Ca₂PdO₄ (Cmmm, orthorhombic) was studied in LDA, where its CBM effective mass equals 1.17 m₀.

Within r2SCAN+rVV10, CoNiAl₂ (P4/mmm, tetragonal) (keeping the CoNiZn₂ lattice) is found to have an average DOS within approximately ±0.2 eV of the Fermi level of 0.299 states/eV per atom and a Fermi-surface average of vF of 6.264 10⁵ m/s.

SrO (P63/mmc) was studied in PBEsol+D3(BJ), where its cell volume per atom equals 16.1 Å³ per atom. When SrO (Fm-3m) is measured, the volume is 14.99 Å³/atom (diffraction).

Mg₂SiO₄ (Fd-3m, cubic) was studied in rigid-ion Morse (force field), where its cell volume per atom equals 9.7 Å³ per atom. Experimentally, Mg2SiO4 (Fd-3m) has a volume of 9.36 Å³/atom (diffraction).

Ca₄Cl₅F₃ (Pm, monoclinic) was studied in PBEsol, where its E_form equals -2.96 eV atom⁻¹.

AlBN₂ (P3m1, trigonal) was studied in PBEsol, where its lowest optical phonon frequency at Γ (imaginary shown as negative) equals 301.7 cm-1, its κl,avg (300 K) equals 31.96 W/(m·K), its κL perpendicular to c at 300 K equals 26.68 W/(m·K), its κph ∥ c at 300 K equals 42.52 W/(m·K) and its average κL at 300 K (isotopically pure) equals 32.24 W/(m·K).

wurtzite InAs (P63mc) (+0.8% uniaxial strain along [0001]) was studied in GFN1-xTB (tight binding), where its cell volume per atom equals 28.2 Å³ per atom. As measured, unstrained InAs (F-43m) has a volume of 27.79 Å³/atom (diffraction).

Within HSE06, Rh₅Zn (Cmmm, orthorhombic) is found to have an E_form of -0.12 eV atom⁻¹.

ZnTaVO6 (P1) (+2% biaxial strain in the (001) plane) was studied in PBEsol, where its lowest optical phonon frequency at Γ (imaginary shown as negative) equals 64.01 cm-1, its mean high-frequency relative permittivity equals 3.942 and its directionally averaged long-wavelength refractive index equals 1.985.

wolframite-type NiWO₄ ((001) biaxial strain, ε = +2%) was studied in r2SCAN+rVV10 (remark: not the ground state), where its net magnetic moment μ equals 0.33 μB/atom.

Within optPBE-vdW, Ba₂HFCl₂ (P-4m2, tetragonal) is found to have an E_form of -2.68 eV atom⁻¹.

MgCu2GeO4 (I-4) was studied in PBEsol, where its lowest optical phonon frequency at Γ (imaginary shown as negative) equals -77.88 cm-1.

Within PET-OMat-S (machine-learned potential), TaWMoRh (P4mm, tetragonal) (remark: without LO-TO splitting) is found to have a maximum zone-center phonon frequency (no LO-TO splitting) of 238 cm-1.

AlSiAs (Cm, monoclinic) was studied in PBEsol, where its maximum phonon frequency at Γ (simulation cell) equals 466.2 cm-1.

InGaY₂N₄ (R3m, rhombohedral) was studied in HSE06, where its theoretical bandgap energy equals 1.72 eV.

Within r2SCAN, InGa2PAs2 (I-4m2) is found to have an E_form of -0.42 eV atom⁻¹.

In₄AlGaAs₄Sb₂ (P1, triclinic) was studied in PBEsol, where its cell volume per atom equals 28.2 Å³ per atom.

RaSrSe2 (R-3m) was studied in PET-MAD-S 1.6 (machine-learned potential), where its cell volume per atom equals 35.3 Å³ per atom.

Within PET-MAD-S 1.6 (machine-learned potential), Mg2AgSb (Fm-3m) is found to have a lowest optical phonon frequency at Γ (imaginary shown as negative) of 50.78 cm-1.

Within rVV10, CaThBr₆ (C2/m, monoclinic) is found to have a hole effective mass mh* harmonically averaged over directions of 1.768 m₀, a shear modulus (VRH average) of 9.23 GPa, a modulus of elasticity (Hill average) of 23.83 GPa, a maximum phonon frequency at Γ (simulation cell) of 217.7 cm-1 and a Poisson's ratio (Voigt–Reuss–Hill average) of 0.291.

Ni₈LiCu₃ (P-3m1, trigonal) was studied in mBEEF, where its average DOS within approximately ±0.4 eV of the Fermi level equals 0.718 states/eV per atom, its spin polarisation in the vicinity of the Fermi level equals -56.60 % and its maximum spin magnetic moment on a single atom equals 0.681 Bohr magnetons.

CrNi₂Pd (P4/mmm, tetragonal) was studied in vdW-DF-cx, where its net magnetic moment μ equals 0.55 μB/atom.

Within r2SCAN, ZnSnTe₂ (R-3m, rhombohedral) is found to have a crystallographic density Dx of 6.612 g/cm³, an average nearest-neighbor distance ⟨dNN⟩ of 2.998 Å, a unit-cell parameter a of 4.260 Å, a c-axis length of 42.12 Å and a ⟨d⟩ from the Zn site to its 6 NNs of 2.922 Å.

ScAl₅N₆ (P3m1, trigonal) was studied in r2SCAN, where its CBM effective mass equals 0.99 m₀.

As₄Se₃ (R-3m, rhombohedral) was studied in rev-vdW-DF2, where its elastic constant C44 equals 37.14 GPa and its Poisson's ratio (Voigt–Reuss–Hill average) equals 0.245.

Within v2-sregTM, HfTiCSi (Pmn2₁, orthorhombic) is found to have an average DOS within approximately ±0.2 eV of the Fermi level of 0.348 states/eV per atom.

Within PBEsol, marcasite-type RuAs2 (Pnnm) (+2% uniaxial strain along [001]) is found to have a cell volume per atom of 16.8 Å³ per atom. Experiment gives unstrained RuAs2 (Pnnm) a volume of 16.61 Å³/atom (diffraction).

BiBr₃ (C2/m, monoclinic) was studied in r2SCAN+SOC, where its theoretical Eg (direct) equals 2.303 eV.

Within r2SCAN+SOC, IrSi (P21/c) is found to have a cell volume per atom of 13.8 Å³ per atom. As measured, IrSi (Pnma) has a volume of 13.99 Å³/atom (diffraction).

Ti₃W₂ (R-3m, rhombohedral) was studied in LAK, where its cell volume per atom equals 17.0 Å³ per atom.

Within HSE12, Cu₂As (Fm-3m, cubic) (remark: without LO-TO splitting) is found to have a maximum zone-center phonon frequency (no LO-TO splitting) of 199 cm-1.

Within SCAN+rVV10, In₄SiGe₃O₁₄ (R-3m, rhombohedral) is found to have a theoretical bandgap energy of 2.00 eV.